Simulation summary

| crystal | symmetry | method | volume per atom [Å3/atom] | experiment |
|---|---|---|---|---|
| B1 H2 | I41 | r2SCAN+rVV10 | 7.1 | - |
| half-Heusler MgPdSb | - | r2SCAN+rVV10 | 20.6 | - |
| Al1 In1 O6 Te1 | P312 | r2SCAN meta-GGA | 11.1 | - |
| intermetallic LaYIr2 | Pmmn | GGA-PBE | 23.1 | - |
| As1 Cl1 F5 Li1 | P1 | r2SCAN+rVV10 | 13.8 | - |
| F2 H1 K1 | Pnnm | r2SCAN meta-GGA | 16.1 | F2 H1 K1 (I4/mcm): volume = 13.68 Å³/atom (diffraction) |
| BiCdO2Cl | Cmcm | r2SCAN+rVV10 | 17.7 | BiCdO2Cl (P21/m): volume = 18.65 Å³/atom (293 K, diffraction) |
| PrCoSi (praseodymium cobalt silicide) | P4/nmm | r2SCAN meta-GGA | 19.5 | - |
| KMo2P2 (potassium molybdenum phosphide) | I4/mmm | GGA-PBE | 21.3 | - |
| ThRhAs (thorium rhodium arsenide) | Pnma | GGA-PBEsol | 20.2 | - |
| K2Zn3O4 (potassium zinc oxide) | C2/c | r2SCAN meta-GGA | 14.5 | - |
| Ca4CdO5 | I4/m | r2SCAN+rVV10 | 13.4 | - |
| intermetallic LaIr2Al2 | P4/nmm | r2SCAN meta-GGA | 18.9 | - |
| As1 Cl1 O1 | P4/nmm | r2SCAN+D4 | 15.8 | - |
| InSbO4 | P2/c | r2SCAN+rVV10 | 12.0 | - |
| scheelite-type SrMoO4 | I41/a | r2SCAN meta-GGA | 14.6 | volume = 14.64 Å³/atom (298 K, diffraction) |
| SmRu2B2 (samarium ruthenium boride) | Fddd | r2SCAN meta-GGA | 14.6 | - |
| intermetallic ZrGa2 | I41/amd | r2SCAN meta-GGA | 17.7 | ZrGa2 (Cmmm): volume = 17.69 Å³/atom (diffraction) |
| TmGaO3 (thulium gallium oxide) | P63cm | r2SCAN meta-GGA | 11.8 | - |
| intermetallic SrCe4Rh5 | Cmcm | GGA-PBE | 23.0 | - |
| TiTa4C5 (titanium tantalum carbide) | I4/m | r2SCAN meta-GGA | 10.9 | - |
| intermetallic GdPt2Sn | P63/mmc | r2SCAN meta-GGA | 20.5 | volume = 20.15 Å³/atom (diffraction) |
| Cs2 F6 Te1 | P63mc | r2SCAN+rVV10 | 20.5 | - |
| intermetallic La2NiCuGa6 | P4mm | r2SCAN meta-GGA | 18.9 | - |